Simulation summary

We ran WC on a (001)-oriented surface of Au-Al compound AuAl in Pnma, orthorhombic (12.5 Å film) and found that its calculated band gap is 0.00 eV. Measurements on bulk AuAl (monoclinic B31, P21/m) find a band gap of 0 eV (metallic, no gap). We ran DFT (PBE) on Pb$_2$ZrTiO$_6$ (PZT 50/50) in Imm2, orthorhombic and found that its ρ is 7.754 g cm⁻³, its mean NN distance is 2.039 Å, its a-axis length is 5.806 Å, its lattice constant b is 8.098 Å, its lattice parameter c is 5.917 Å and its average distance from Zr to its 6 nearest neighbors is 2.127 Å. When a (110)-oriented surface of Mn-Fe-Co-Ni compound MnFeCoNi in Pmm2, orthorhombic (4.0 Å film) is calculated with DFT (PBEsol), the net magnetization is 2.18 μB per atom. When neutral aluminum on the yttrium site in yttrium ruthenium aluminum silicide YRu$_3$AlSi in P$\bar{6}$m2, hexagonal (36-atom cell, from the pure elements) is calculated with PET-OMat-S (machine-learned potential), the E$_{form}$ is 3.24 eV. When a sheet of α-GeSe in Pnma (4 layers) is calculated with DFT (LDA), the VBM depth below vacuum is 4.51 eV. When GeSe (orthorhombic (GeS-type, Pnma)) is measured, the ionisation energy is 5.47 eV (photoemission). When the (100) surface of LaPd2Ge2 in I4/mmm (8.7 Å film) is calculated with DFT (PBE), the work function is 3.78 eV. When HfTiMo2C4 in C2/m is calculated with PET-OMAD-S (machine-learned potential), the atomic volume is 10.6 A^3/atom. When Si$_4$C$_3$Ge in Cm, monoclinic is calculated with DFT (PBEsol) (remark: doubtful: it includes the strain energy of another functional's geometry), the ΔE$_f$ is 0.20 eV per atom. We ran PET-OMAD-S (machine-learned potential) on a neutral Sb vacancy (next to 3 Se and 3 Te) in a sheet of Sb2Se2Te (35-atom cell, from the pure elements) and found that its E$_{form}$ is 1.49 eV. We ran PBE+D3(BJ) on a sheet of BiSb3S3Te3 in Cm (2 layers) (remark: doubtful) and found that its E$_{vac}$ − E$_{CBM}$ is 5.55 eV. When tantalum at the niobium position in Ti-Nb-Co compound TiNbCo$_6$ in P4/mmm, tetragonal (1 in 4) is calculated with DFT (PBEsol), the DOS near E$_F$ (about ±0.4 eV) is 1.272 states/eV per atom. We ran vdW-DF-C09 on a (001)-oriented surface of Hf-Ga compound HfGa$_2$ in I4$_1$/amd, tetragonal (18.9 Å film) and found that its DOS near E$_F$ (about ±0.2 eV) is 0.303 states/eV per atom.